Calculated properties

According to mBEEF, PdFe5Pt2 (space group I4/mmm) has a formation enthalpy of -0.25 eV/atom.

At the PBEsol level, ordered In0.6Ga0.4P0.6As0.4 (space group R3m) shows a formation enthalpy of -0.23 eV/atom.

According to HSE06, CuAl2-type diiron boride has a formation enthalpy of -0.16 eV/atom. In experiments on it, the formation enthalpy is -71.2 kJ/mol (tetragonal).

According to SevenNet-l3i5 (machine-learned potential), ordered Rb0.5Cs0.5ZnAs (space group P-3m1) has a formation enthalpy of -0.46 eV/atom.

At the RPA@r2SCAN level, ScNaH4 (space group Cmcm) shows a formation enthalpy of -0.22 eV/atom.

According to HSE06, potassium hexafluoroplatinate(IV) (space group Fm-3m) has a formation enthalpy of -2.25 eV/atom. When K2PtF6 (P-3m1) is measured, the formation enthalpy is -2055 kJ/mol (at 298 K, by solution calorimetry).

At the r2SCAN+D3(BJ)+SOC level, HfTaNbC3 (space group I4mm) shows a formation enthalpy of -0.88 eV/atom.

According to WC, TaIn2KSe4 (space group I-42m) has a formation enthalpy of -0.64 eV/atom.